{"compound": "Cu2MgSiSSe3", "space_group": "Cm", "method": "LDA", "calculated band gap [eV]": 1.1}
{"compound": "Zn7Se3Te4", "space_group": "R3m", "method": "PBEsol", "lowest optical phonon at the zone centre (negative if imaginary) [cm⁻¹]": 24.72}
{"compound": "Mn-Co-Zn compound Mn2CoZn", "space_group": "P4mm", "method": "HSE06", "remark": "without LO-TO splitting", "highest zone-center phonon frequency [cm-1]": 231}
{"compound": "AgInSe2", "space_group": "R-3m", "system": "-1.5% uniaxial strain along [1-100]", "method": "r2SCAN", "mean transverse strain [%]": 0.505}
{"compound": "RaGa2H6 (radium gallium hydride)", "space_group": "R3m", "method": "PBEsol", "remark": "doubtful", "hole mass (harmonic mean over directions) [m_e]": 1.100}
{"compound": "CdHg3Te4", "space_group": "Amm2", "method": "SG4", "remark": "without LO-TO splitting", "highest zone-center phonon frequency [cm-1]": 146}
{"compound": "Ta4AlGe (tantalum aluminum germanide)", "space_group": "I422", "method": "HSE06", "elastic constant C33 [GPa]": 352.6, "elastic constant C44 [GPa]": 167.2, "Poisson's ratio (Hill average)": 0.259, "longitudinal speed of sound in a polycrystal [km/s]": 5.217, "transverse speed of sound in a polycrystal [km/s]": 2.975, "elastic Debye temperature [K]": 384.1}
{"compound": "Al2BeSiN4", "space_group": "I-42m", "method": "PBEsol", "remark": "doubtful", "hole mass (harmonic mean over directions) [m_e]": 0.712}
{"compound": "NaSr2AcSe4", "space_group": "P2/m", "method": "LDA", "formation energy [eV/atom]": -1.9}
{"compound": "MgLiVO4", "space_group": "Cmcm", "system": "at 5 GPa", "method": "PBEsol", "calculated band gap [eV]": 3.3, "expt.": "MgLiVO4 (Cmcm) at ambient pressure: band gap = 3.43 eV (powder, UV-Vis diffuse reflectance)"}
{"compound": "Ba2SeF2", "space_group": "I4/mmm", "method": "LDA", "formation energy [eV/atom]": -3.4}
{"compound": "As2SSe2", "space_group": "R-3m", "system": "-2.25% biaxial strain in the (0001) plane", "method": "LDA", "volume [Å³/atom]": 21}